{"formula": "GaZn2CuSe4", "sg": "R3m, No. 160", "xc": "MACE-MPA-0 (machine-learned potential)", "volume [Å³ per atom]": 23.7}
{"formula": "Al4SbN3", "sg": "Cm, No. 8", "xc": "DFT (r2SCAN)", "volume [Å³ per atom]": 14.8}
{"formula": "MoIrO5", "sg": "Amm2, No. 38", "case": "biaxial ε∥ = +2.4%, (001) plane", "xc": "DFT-PBEsol", "volume [Å³ per atom]": 13.4}
{"formula": "MgZn2O3", "sg": "I-4m2", "xc": "rigid-ion Morse (force field)", "volume [Å³ per atom]": 11.8}
{"formula": "AuAg9In2", "sg": "Cmmm", "case": "+1.6% uniaxial strain along [100]", "xc": "DFT-PBEsol", "volume [Å³ per atom]": 17.5}
{"formula": "TaVN2", "sg": "Amm2", "xc": "MACE-MPA-0 (machine-learned potential)", "volume [Å³ per atom]": 9.9}
{"formula": "α-Sn", "sg": "Fd-3m", "xc": "DFT (r2SCAN)", "volume [Å³ per atom]": 35.4, "experimental value": "volume = 34.19 Å³/atom (diffraction)"}
{"formula": "ordered Hf0.5Ti0.5S2", "sg": "P-4m2, No. 115", "xc": "DFT-PBEsol", "volume [Å³ per atom]": 18.6}
{"formula": "PbGeBiAs", "sg": "R3m", "case": "-1.5% biaxial strain in the (10-10) plane", "xc": "rev-vdW-DF2", "volume [Å³ per atom]": 28.4}
{"formula": "Zn7Co2MgO10", "sg": "P3m1, No. 156", "xc": "PBE+U", "volume [Å³ per atom]": 12.4}
{"formula": "GeBi3SbTe7", "sg": "P3m1", "case": "-1.5% biaxial strain in the (0001) plane", "xc": "rVV10", "volume [Å³ per atom]": 33.9}
{"formula": "WZ indium(III) phosphide", "xc": "DFT-PBE", "volume [Å³ per atom]": 26.4, "experimental value": "InP (F-43m): volume = 25.03 Å³/atom (diffraction)"}
{"formula": "ordered In1.5Ga0.5O3", "sg": "R3, No. 146", "case": "biaxial ε∥ = +1.6%, (10-10) plane", "xc": "CHGNet 0.3.0 (machine-learned potential)", "volume [Å³ per atom]": 12.6}
{"formula": "magnesium fluoride", "sg": "Pbcn, No. 60", "xc": "revPBE+D3", "volume [Å³ per atom]": 11.4, "experimental value": "MgF2 (P42/mnm): volume = 10.87 Å³/atom (diffraction)"}
{"formula": "InAgAu2", "sg": "Amm2, No. 38", "xc": "DFT-PBEsol", "volume [Å³ per atom]": 17.7}
{"formula": "GaSb2P2As", "sg": "P3m1", "xc": "DFT-PBEsol", "volume [Å³ per atom]": 27.4}